DFT results

With MACE-MPA-0 (machine-learned potential), we obtain for YAl3O6 (space group C2/m) an average volume per atom of 11.7 A^3/atom.
Calculations on KScZr2O6 (space group Pmm2) (at 6 GPa) with PET-OMAD-S (machine-learned potential) yield an average volume per atom of 13.3 A^3/atom.
With PET-OMat-S+D3(BJ) (machine-learned potential), we obtain for ordered MoS0.25Se1.75 (space group #156) an average volume per atom of 19.5 A^3/atom.
With MACE-MPA-0 (machine-learned potential), we obtain for ordered Si0.5Ge0.5ZrO4 (space group #115) an average volume per atom of 10.8 A^3/atom.
With PET-OMAD-S (machine-learned potential), we obtain for ordered HgS0.2Se0.4Te0.4 (space group #160) an average volume per atom of 30.4 A^3/atom.
Calculations on MnIr (space group #123) with DFT-PBEsol (remark: not the ground state) yield an average volume per atom of 12.4 A^3/atom. Measurements on it find a volume of 13.53 Å³/atom (diffraction).
Calculations on AgRbBrI (space group #160) with DFT-PBE yield an average volume per atom of 36.1 A^3/atom.
Calculations on ordered Sn0.375Ge0.625 (space group #6) with GFN1-xTB (tight binding) yield an average volume per atom of 27.2 A^3/atom.
With DFT-PBE, we obtain for Ta2O5 (space group Pmmn) (+1.5% biaxial strain in the (010) plane) an average volume per atom of 14.4 A^3/atom. Experimentally, unstrained Ta2O5 (Pmmm) has a volume of 12.73 Å³/atom (diffraction).
Calculations on TaVRe (space group Imma) (+1% uniaxial strain along [001]) with PET-MAD-S 1.6 (machine-learned potential) yield an average volume per atom of 15.7 A^3/atom.
With PET-OMAD-S (machine-learned potential), we obtain for Co6ZrGe6 (space group #191) (-1.6% biaxial strain parallel to (11-20)) an average volume per atom of 12.5 A^3/atom. As measured, unstrained Co6ZrGe6 (P6/mmm) has a volume of 13.32 Å³/atom (diffraction).
With DFT-r2SCAN, we obtain for ordered Sc0.25Ga0.25Al0.5N (space group #6) (+1.5% biaxial strain parallel to (010)) an average volume per atom of 11.8 A^3/atom.
Calculations on MnSe (space group #166) (-2% biaxial strain parallel to (0001)) with DFT-PBE yield an average volume per atom of 19.2 A^3/atom. As measured, unstrained MnSe (P63mc) has a volume of 24.70 Å³/atom (diffraction).
Calculations on CdZrO3 (space group R3c) (+0.5% biaxial strain in the (10-10) plane) with AM05 yield an average volume per atom of 13.1 A^3/atom.
Calculations on WTiCo2O8 (space group #38) with PET-OMat-S (machine-learned potential) (remark: not the ground state) yield an average volume per atom of 13.0 A^3/atom.
Calculations on NaCl-type LaSe with DFT-r2SCAN yield an average volume per atom of 28.4 A^3/atom. Measurements on LaSe (Fm-3m) find a volume of 27.82 Å³/atom (diffraction).
With DFT-PBEsol, we obtain for ordered W0.5Mo0.5N (space group #194) an average volume per atom of 9.9 A^3/atom.
Calculations on Li2InSn (space group Fm-3m) (at 6 GPa) with DFT-PBEsol yield an average volume per atom of 16.9 A^3/atom.
Calculations on In2ZnSe4 (space group #42) with DFT-PBEsol yield an average volume per atom of 26.5 A^3/atom. Measurements on In2ZnSe4 (I-4) find a volume of 26.60 Å³/atom (diffraction).
Calculations on ordered Hf0.5Zr0.5Se2 (space group #12) (-3% uniaxial strain parallel to [100]) with PBE+D3(BJ) yield an average volume per atom of 23.9 A^3/atom.
With PET-MAD-S 1.6 (machine-learned potential), we obtain for WGeSi (space group #107) (+3% biaxial strain parallel to (001)) an average volume per atom of 14.9 A^3/atom.
With DFT-PBEsol, we obtain for Hg2AsBr (space group #160) an average volume per atom of 31.3 A^3/atom.
Calculations on MgSc2O4 (space group #160) (external pressure of 10 GPa) with SevenNet-l3i5 (machine-learned potential) yield an average volume per atom of 11.7 A^3/atom.
Calculations on ordered Ga0.2Al0.8As (space group #44) with PBE+D3(BJ) yield an average volume per atom of 22.9 A^3/atom.
Calculations on Fe (space group #225) with DFT-r2SCAN (remark: doubtful) yield an average volume per atom of 9.9 A^3/atom. As measured, it has a volume of 11.58 Å³/atom (diffraction).
Calculations on BiSb3SeTe5 (space group #160) with MACE-MPA-0+D3(BJ) (machine-learned potential) yield an average volume per atom of 31.2 A^3/atom.
With DFT-PBE, we obtain for hcp Ni (space group #194) an average volume per atom of 10.9 A^3/atom. In the lab, Ni (Fm-3m) shows a volume of 10.94 Å³/atom (diffraction).
Calculations on purple plague (Al2Au) (space group #225) with optB88-vdW yield an average volume per atom of 18.5 A^3/atom. In experiments on Al2Au (Fm-3m), the volume is 18.00 Å³/atom (diffraction).
Calculations on PbLi2NAs (space group #123) (+1% biaxial strain parallel to (001)) with optB88-vdW yield an average volume per atom of 17.3 A^3/atom.
With DFT-r2SCAN, we obtain for Li3AlAs2Mo2O14 (space group #2) an average volume per atom of 11.1 A^3/atom. When Li3AlAs2Mo2O14 (P-1) is measured, the volume is 11.31 Å³/atom (298 K, diffraction).
With DFT-PBEsol, we obtain for ordered Hf0.8Zr0.2N (space group #166) (+1% biaxial strain parallel to (010)) an average volume per atom of 11.6 A^3/atom.
Calculations on FeLaSi (space group #129) (-1% uniaxial strain parallel to [110]) with DFT-PBEsol yield an average volume per atom of 19.1 A^3/atom.